Q: What does hybrid DFT (HSE06) give for CdZn5S4Se2 (P3m1) (shear strain of +2.25% between the [0001] and [11-20] directions)?
A: The calculated smallest valence-to-conduction band gap at the same k-point is 2.452 eV, the strain energy per atom is 0.837 meV per atom and the shearing stress (τ) is 0.544 GPa.

Task: estimate the hybrid DFT (HSE06) result for Ca3SnSe4 (Cmmm).
Answer: calculated smallest valence-to-conduction band gap at the same k-point 2.448 eV

Task: estimate the DFT (PBEsol) result for ScAl2N3 (I-4m2) (uniaxial strain ∥ [001]: -1%).
Answer: calculated smallest valence-to-conduction band gap at the same k-point 2.398 eV

Q: What does evGW@r2SCAN give for CaCd2Ga2N4 (Cm) (on the lattice of CaMg2Ga2N4)?
A: The calculated smallest valence-to-conduction band gap at the same k-point is 1.653 eV.

Q: What does hybrid DFT (HSE06) give for Sr2BeN2 (I4/mmm)?
A: The calculated smallest valence-to-conduction band gap at the same k-point is 1.843 eV.

Task: estimate the DFT (PBEsol) result for K2ThCu2S4 (C2/m) (at 6 gigapascals).
Answer: calculated smallest valence-to-conduction band gap at the same k-point 0.723 eV
In the lab, K2ThCu2S4 (C2/m) at ambient pressure shows an optical gap of 2.17 eV (at an unstated temperature, by optical spectroscopy).

Q: What does DFT-LDA give for SrZnCdF6 (P312)?
A: The calculated smallest valence-to-conduction band gap at the same k-point is 4.160 eV.

Task: estimate the DFT (PBEsol) result for rhombohedral potassium metaniobate.
Answer: calculated smallest valence-to-conduction band gap at the same k-point 2.988 eV

Q: What does mTASK give for Li3ClI2 (Imm2) (+0.75% equibiaxial strain in (001))?
A: The calculated smallest valence-to-conduction band gap at the same k-point is 7.668 eV.

Task: estimate the DFT-LDA result for anhydrous magnesium sulfate (MgSO4) (I-4) (uniaxial strain ∥ [001]: -0.5%).
Answer: calculated smallest valence-to-conduction band gap at the same k-point 5.498 eV

Q: What does DFT (PBEsol) give for NaLiAu2F8 (C2/m) (+3.6% biaxial strain parallel to (001), zero out-of-plane strain)?
A: The calculated smallest valence-to-conduction band gap at the same k-point is 2.260 eV.

Q: What does hybrid DFT (HSE06) give for aluminium monoxycarbide (Al2CO) (P-4m2) (+2% biaxial strain parallel to (001), zero out-of-plane strain)?
A: The calculated smallest valence-to-conduction band gap at the same k-point is 2.440 eV.

Q: What does hybrid DFT (HSE06) give for Be2SnGeP4 (I-4)?
A: The calculated smallest valence-to-conduction band gap at the same k-point is 1.873 eV.

Q: What does CAM-B3LYP give for CdHg2ZnS4 (P3m1)?
A: The calculated smallest valence-to-conduction band gap at the same k-point is 3.775 eV.

Q: What does EV93 give for AlBN2 (P3m1) (-1% equibiaxial strain in (0001))?
A: The calculated smallest valence-to-conduction band gap at the same k-point is 5.355 eV.

Task: estimate the LAK result for thallium(I) hexafluoroarsenate (TlAsF6) (R-3m) (constrained to the TlSbF6 lattice).
Answer: calculated smallest valence-to-conduction band gap at the same k-point 5.809 eV